DFT results

According to DFT-r2SCAN, Y2RhIrW2O12 (Pc) has a B_0 of 182 GPa.
At the DFT-r2SCAN level, NdYB2N4 (R32) shows a mass per unit volume of 5.50 g cm⁻³ and a formation energy ΔE_cp relative to the most competing phases of 24 meV/atom.
According to DFT-r2SCAN, Cs5BaPd9Se12 (Fmm2) has a B_0 of 23 GPa.
At the DFT-r2SCAN level, BaNb3O6 (P6_322) shows a net magnetization of 0.00 Bohr magnetons per atom.
At the r²SCAN+U+rVV10 level, Lu3CuO6 (P-1) shows a B_0 of 171 GPa.
According to r²SCAN+rVV10, Tl2VO4(AsO4) (I-4) (remark: no self-trapped carrier was found) has a self-trapping energy of the electron polaron of 0.00 eV.
According to rev-vdW-DF2, HAsO3 (metaarsenic acid) (C2/c) has a volume per atom of 9.7 Å³ per atom.
At the DFT-r2SCAN level, a (100) slab of TiAu12 (Im-3) shows a surface energy σ of 1.02 J/m².
At the DFT-r2SCAN level, Pd3SnGe2 (Pnma) shows a volume per atom of 17.2 Å³ per atom.
According to DFT-r2SCAN, HgZn2Al3 (P63/mmc) has a net magnetization of 0.00 Bohr magnetons per atom.
At the the study of adsorption in HSE06 (starting from r²SCAN's structures) level, a (0001) slab of ZnZrO3 (zinc zirconate) (R-3) (slab: large) shows an adsorption energy E_ads of F at the HSE06 level of 2.48 eV.
According to r²SCAN+rVV10, BaCaSi (P-62m) has a mass per unit volume of 3.48 g cm⁻³, a formation energy ΔE_cp relative to the most competing phases of 58 meV/atom, a crystal binding energy relative to isolated atoms of 3.58 eV per atom and a total density of states (TDOS) at E_F of 0.01 per eV per atom.
At the DFT-r2SCAN level, WO3 (P21/c) shows a volume per atom of 13.3 Å³ per atom. Experimentally, WO3 (P4/nmm) has a volume of 13.83 Å³/atom (diffraction).
At the DFT-r2SCAN level, SmIrIn (P-62m) (remark: 4f levels left out) shows a theoretical energy gap of 0.00 eV.
At the r²SCAN+rVV10 level, the (3-1-21) surface of Al3IrTe6 (P-31c) shows a surface energy σ of 0.37 J/m².
According to DFT-r2SCAN, Na6Ba3Zr26N39 (P1) has a theoretical energy gap of 0.00 eV.